Q: What does GFN1-xTB (tight binding) give for Al6P5As [P3m1]?
A: The arithmetic mean of the Voigt and Reuss shear moduli is 35.52 GPa, the E_VRH is 91.08 GPa, the single-crystal elastic constant C11 is 124.0 GPa, the single-crystal elastic constant C12 is 45.90 GPa, the single-crystal elastic constant C13 is 38.66 GPa and the single-crystal elastic constant C33 is 132.3 GPa.

Task: estimate the PET-OMAD-S (machine-learned potential) result for PbZn2SSe2 [P-3m1, #164].
Answer: arithmetic mean of the Voigt and Reuss shear moduli 28.15 GPa, E_VRH 74.49 GPa, single-crystal elastic constant C11 100.5 GPa, single-crystal elastic constant C12 54.83 GPa, single-crystal elastic constant C13 51.32 GPa and single-crystal elastic constant C33 116.6 GPa

Q: What does DFT-r2SCAN give for B1 PbSe?
A: The arithmetic mean of the Voigt and Reuss shear moduli is 29.53 GPa, the E_VRH is 74.38 GPa, the single-crystal elastic constant C11 is 128.0 GPa, the single-crystal elastic constant C12 is 13.30 GPa and the single-crystal elastic constant C44 is 18.29 GPa.
Measurements on it find a shear modulus of 26.2 GPa (isotropic average of measured elastic constants), a Young's modulus of 66.9 GPa (clausthalite), a C11 of 124 GPa (300 K), a C12 of 19 GPa (cubic) and a C44 of 15.53 GPa (cubic, single crystal, 298 K).

Q: What does DFT-PBEsol give for hexagonal GaP?
A: The arithmetic mean of the Voigt and Reuss shear moduli is 52.58 GPa, the E_VRH is 130.7 GPa, the ΔE (vs. Pa-3 phase) is -135.9 meV atom⁻¹, the VRH Poisson's ratio is 0.243 and the empirically estimated Vickers hardness is 7.940 GPa.
In the lab, GaP (F-43m) shows a shear modulus of 56.5 GPa, a Young's modulus of 140 GPa, a Poisson's ratio of 0.31 (single crystal) and a Knoop hardness of 8.24 GPa.